Computed values

Crystal, Symmetry, System, experiment, Theory, Result
MoNi₉Al₂, P4/mmm, -, -, GGA-PBEsol, a 3.546 Å; c-axis lattice parameter 10.57 Å
θ-Al2O3, C2/m, -, "a = 11.795, b = 2.91, c = 5.621 Å (powder, diffraction structure refinement, on the paper's own axes)", HSE, a 11.80 Å; b lattice parameter 2.908 Å; c-axis lattice parameter 5.614 Å; β (conventional cell) 104.1 °
Ti₃Sn, Pm3̄m, "point defect Lu_{Sn}, substitution level 1/8", -, r²SCAN, a 4.166 Å; average bond length at the dopant site (12 nearest neighbors) 2.968 Å; change in average atomic volume 0.825 %
Mg2Pd9In, P4/mmm, "Al substituting for In, 1 in 4", -, r²SCAN, a 3.965 Å; c-axis lattice parameter 11.71 Å; average bond length at the dopant site (12 nearest neighbors) 2.754 Å; change in average atomic volume -0.790 %